DFT results

NbBGe2 (R3m) was studied in PET-OMat-S (machine-learned potential), where its average volume per atom equals 15.6 Å3/atom.

Within DFT-PBE, CoCd2TeO6 (Fm-3m) is found to have an average volume per atom of 12.3 Å3/atom.

When unstrained BaSe (Fm-3m) is measured, the volume is 35.94 Å³/atom (diffraction). Within rev-vdW-DF2, rocksalt barium monoselenide (#225) (+2.4% biaxial strain parallel to (001)) is found to have an average volume per atom of 38.0 Å3/atom.

ordered Cs0.5K0.5Cr2As2 (#12) (at 2 gigapascals) was studied in PET-OMat-S (machine-learned potential), where its average volume per atom equals 20.2 Å3/atom.

Within DFT (LDA), lutetium gallium yttrium oxide (Lu2GaYO6) (#187) is found to have an average volume per atom of 13.0 Å3/atom.

Experimentally, AlTaO4 (C2/m) has a volume of 11.73 Å³/atom (diffraction). Within DFT (LDA), aluminium tantalate (#119) is found to have an average volume per atom of 11.2 Å3/atom.

Janus SnSSe (P3m1) was studied in optB88-vdW, where its average volume per atom equals 25.5 Å3/atom.

Measurements on In (I4/mmm) find a volume of 26.14 Å³/atom (diffraction). fcc indium metal was studied in rSCAN, where its average volume per atom equals 26.2 Å3/atom.